Simulation summary

At the DFT (PBE) level, TaNb2VO8 (C222) shows a volume per atom of 13.0 A^3/atom.

According to PET-OMAD-S (machine-learned potential), Nb2SiC (#123) (remark: without LO-TO splitting) has a highest optical phonon frequency at Γ of 500 cm-1.

According to DFT (PBE), VGeO4 (#65) has a DOS near EF (about ±0.2 eV) of 0.454 states/eV per atom, a degree of spin polarisation around EF of 94.75 % and a maximum atom-resolved spin moment of 0.963 μB.

At the DFT (PBE) level, Ge3Si2C (#8) (remark: doubtful: it includes the strain energy of another functional's geometry) shows a heat of formation of 0.24 eV/atom.

Measurements on GeTe (R3m) find an electron affinity of 4.2 eV (2e+20 carriers per cm³, from Al-Al2O3-GeTe junction, tunnelling). According to PBE+SOC, the (100) surface of GeTe (#62) (12.0 Å film) has a conduction band minimum below the vacuum level of 3.51 eV.

According to DFT (PBE), NaLiBa2Pd2H6 (P-3m1) has a density ρ of 4.604 g cm⁻³, a nearest-neighbor distance averaged over all atoms of 2.049 angstrom, a lattice parameter along the a axis of 5.978 angstrom, a lattice parameter c of 6.101 angstrom, an average bond length from Na to its 6 closest atoms of 2.365 angstrom and an average bond length from Li to its 6 closest atoms of 2.206 angstrom.

At the PET-OMAD-S (machine-learned potential) level, ZnCu3 (#187) shows a volume per atom of 11.9 A^3/atom.

According to DFT (PBE), the (010) surface of NiCoF4 (#65) (10.0 Å film) has a surface energy γ of 0.47 J/m2.

At the DFT-LDA level, a neutral Te vacancy (site 4 of 4) in GeBi4Te7 (P-3m1) (36-atom cell, from the pure elements) (remark: doubtful) shows a formation energy of 1.70 eV.

According to DFT (PBEsol), the (11-20) surface of In3GaP4 (R3m) (4.1 Å film) has a conduction band minimum below the vacuum level of 3.71 eV.

Experimentally, Mo0.25W0.75S2 (alloy, P63/mmc) has an optical gap of 1.9 eV (1 layer, reflectance contrast at room temperature). According to PBE+D3(BJ), ordered Mo0.25W0.75S2 (#44) has a calculated largest spacing between adjacent energy levels near the Fermi level of 0.836 eV and a calculated highest occupied to lowest unoccupied eigenvalue gap of 0.836 eV.

When unstrained MoS2 (hexagonal MoS2 type, P63/mmc) is measured, a = 3.16, c = 12.295 Å. At the PBE+D3(BJ) level, 2H-MoS2 (under +1% of biaxial strain in the (0001) plane) shows a lattice parameter along the a axis of 3.179 angstrom and a lattice parameter c of 12.03 angstrom.

According to PBE+D3(BJ), AuAgK4P2 (#12) has a Debye characteristic temperature from elastic data of 213.7 K.

When NbNO (P21/c) is measured, the band gap is 2.1 eV (film). According to TPSS, baddeleyite-type NbNO (P21/c) has a calculated largest spacing between adjacent energy levels near the Fermi level of 1.601 eV and a calculated highest occupied to lowest unoccupied eigenvalue gap of 1.601 eV.

At the DFT (PBEsol) level, a (111) thin film of Li2Te (about 11 Å thick, with Cu for the outermost Li) shows a calculated min. direct gap of 0.853 eV.

According to WC, neutral Si_Sn in ordered Sn0.25Si0.75 (#160) (28-atom cell, Si-rich) (remark: doubtful: it includes the strain energy of another functional's geometry) has a formation energy of 0.24 eV.

At the r2SCAN meta-GGA level, PtIr7 (#2) shows a DOS near EF (about ±0.4 eV) of 0.985 states/eV per atom.

At the PET-OMAD-S (machine-learned potential) level, NbTa2PC2 (#6) shows a volume per atom of 13.7 A^3/atom.

According to SevenNet-0+D3(BJ) (machine-learned potential), an ultrathin sheet of AlAuSe2 (#31) (1 layer) has a cleavage energy Ecl of 0.49 J/m2.

At the HSE06@PBE level, the (110) surface of RbBr (#221) (22.4 Å film) shows a conduction band minimum below the vacuum level of 1.05 eV.

When Li2H2SO5 (P21) is measured, the formation enthalpy is -414.2 kcal/mol, or -1.7961 eV/atom (298 K). At the DFT (PBEsol) level, Li2H2SO5 (P21) shows a heat of formation of -1.73 eV/atom.

According to DFT (PBEsol), the (11-20) surface of SnGe4STe4 (R3m) (8.4 Å film) has a surface energy γ of 0.32 J/m2.

At the DFT-LDA level, the (110) surface of ordered Hf0.25Ti0.75 (#123) (6.4 Å film) shows a calculated Eg of 0.00 eV.

According to r2SCAN meta-GGA, the (111) surface of Be3Mn (Pm-3m) (5.6 Å film) has a DOS near EF (about ±0.2 eV) of 0.491 states/eV per atom, a degree of spin polarisation around EF of -31.06 % and a maximum atom-resolved spin moment of 2.232 μB.

At the PBE+D3(BJ)+SOC level, ordered Al0.5In0.5Te0.25Se0.375S0.375 (#156) shows a calculated Eg of 0.00 eV.

At the DFT-LDA level, O substituting for N (site 4 of 4) in Ta3W3N4 (P4mm) (12.5% O) shows a DOS near EF (about ±0.4 eV) of 0.305 states/eV per atom.

According to DFT (PBEsol), neutral Ge_Te (next to 6 Ge) in ScGe2SbTe5 (#156) (36-atom cell, from the pure elements) (remark: doubtful: it includes the strain energy of another functional's geometry) has a formation energy of 1.50 eV.

According to DFT (PBEsol), MgSiN2 (#166) has a heat of formation of -1.10 eV/atom.

According to DFT (PBE), the (11-20) surface of WRuN2 (#156) (5.6 Å film) has a WF of 4.25 eV.

According to DFT-LDA, C15 Au2Na (remark: doubtful: the k-mesh, or the interpolation on it, may be too coarse) has a DOS near EF (about ±0.4 eV) of 0.257 states/eV per atom.

At the MACE-MPA-0 (machine-learned potential) level, an ultrathin sheet of Pb3Zn4GeO8 (remark: doubtful: the cell and its end members may not have kept one structure) shows a mixing enthalpy ΔH_mix with respect to ZnPbO2 and ZnGeO2 in the same 2D structure of -30.18 meV atom⁻¹.

According to DFT (PBE), the (110) surface of Si3C2Ge (C2221) (13.6 Å film) (remark: doubtful: it includes the strain energy of another functional's geometry) has a surface energy γ of 1.16 J/m2.